Compound  Symmetry  System  measured  Theory  Result
Zn2SiSeS3  #1  -  -  r2SCAN meta-GGA  mass density 3.800 g/cm^3; average nearest-neighbour interatomic distance 2.219 Å; unit-cell edge length a 5.211 Å; cell length b 5.240 Å; c 6.445 Å; average distance from the Zn site to its 4 nearest neighbors 2.373 Å
barium aluminum selenide (BaAl2Se4)  #66  -  BaAl2Se4 (P4/nnc): density = 4.18 g/cm³ (directly measured density)  r2SCAN meta-GGA  mass density 4.112 g/cm^3; average nearest-neighbour interatomic distance 2.535 Å; unit-cell edge length a 6.213 Å; cell length b 11.46 Å; c 11.50 Å; average distance from the Se site to its 2 nearest neighbors 2.402 Å
In2S2Se  R-3m  -  -  HSE06+D3  mass density 5.247 g/cm^3; average nearest-neighbour interatomic distance 2.595 Å; unit-cell edge length a 3.847 Å; c 27.61 Å; average distance from the In site to its 6 nearest neighbors 2.714 Å
TlS3Cl  #160  -  -  r2SCAN meta-GGA  mass density 3.702 g/cm^3; average nearest-neighbour interatomic distance 2.381 Å; unit-cell edge length a 7.422 Å; c 9.479 Å; first-shell ⟨d⟩ at the S site 2.090 Å
Sr2ZnO2Br2  #12  -  -  r2SCAN meta-GGA  mass density 4.669 g/cm^3; average nearest-neighbour interatomic distance 2.365 Å; unit-cell edge length a 11.49 Å; cell length b 4.016 Å; c 7.864 Å; angle β between the conventional lattice vectors a and c 122.1 °
MgHg3Zn2S2Se4  #1  -  -  r2SCAN meta-GGA  mass density 6.222 g/cm^3; average nearest-neighbour interatomic distance 2.457 Å; unit-cell edge length a 7.195 Å; cell length b 7.195 Å; c 7.207 Å; mean Mg–neighbor distance (4 nearest neighbors) 2.539 Å
yttrium palladium arsenide (YPd2As2)  #164  -  -  r2SCAN meta-GGA  mass density 7.646 g/cm^3; average nearest-neighbour interatomic distance 2.577 Å; unit-cell edge length a 4.171 Å; c 6.510 Å; average distance from the Pd site to its 4 nearest neighbors 2.504 Å
C15 LaCo2  -  -  a = 7.449 Å  r2SCAN meta-GGA  mass density 8.650 g/cm^3; average nearest-neighbour interatomic distance 2.742 Å; unit-cell edge length a 7.333 Å; average distance from the Co site to its 6 nearest neighbors 2.593 Å
BaRu2Sn intermetallic  #166  -  -  r2SCAN meta-GGA  mass density 7.108 g/cm^3; average nearest-neighbour interatomic distance 2.768 Å; unit-cell edge length a 4.608 Å; c 17.46 Å; average distance from the Ru site to its 6 nearest neighbors 2.673 Å
copper titanium phosphide (Cu2TiP2)  #164  -  -  r2SCAN meta-GGA  mass density 5.520 g/cm^3; average nearest-neighbour interatomic distance 2.332 Å; unit-cell edge length a 3.703 Å; c 6.000 Å; average distance from the Ti site to its 6 nearest neighbors 2.568 Å
Mn2SiMoC4  #156  -  -  r2SCAN meta-GGA  mass density 5.128 g/cm^3; average nearest-neighbour interatomic distance 1.933 Å; unit-cell edge length a 3.150 Å; c 10.63 Å; average distance from the Mn site to its 4 nearest neighbors 1.952 Å
cubic double perovskite Sr2AlNbO6  -  ε_biax = +1% in the (110) plane  -  r2SCAN meta-GGA  mass density 5.425 g/cm^3; average nearest-neighbour interatomic distance 2.092 Å; shortest center-to-vertex distance in the Nb coordination polyhedron 1.986 Å; maximum distance from Nb to its first-shell neighbors 1.995 Å; strain perpendicular to the (110) plane -0.587 %